Task: estimate the r2SCAN meta-GGA result for β-manganese monoboride.
Answer: G-modulus 194 GPa, Young modulus 471 GPa, Poisson's ratio ν 0.21, density 6.56 g cm⁻³, modulus of hydrostatic compression 270 GPa and elastic anisotropy index Aᵁ 0.21
In the lab, it shows a density of 6.2 g/cm³ (288 K).

Q: What does r²SCAN+rVV10 give for C6H9NO4 [P212121]?
A: The average volume per atom is 8.0 Å³/atom.
As measured, C6H9NO4 (P212121) has a volume of 8.45 Å³/atom (190 K, diffraction).

Q: What does HSE06 hybrid DFT give for UCeRa2O6 [Fm-3m]?
A: The maximum absolute local magnetic moment on Ce (atomic-sphere integration) is 0.93 μB and the maximum absolute local magnetic moment on U (atomic-sphere integration) is 0.88 μB.

Q: What does r2SCAN meta-GGA give for FeSmSi [P4/nmm]?
A: The shortest Fe–Si bond length is 2.42 Å and the shortest Sm–Fe bond length is 2.99 Å.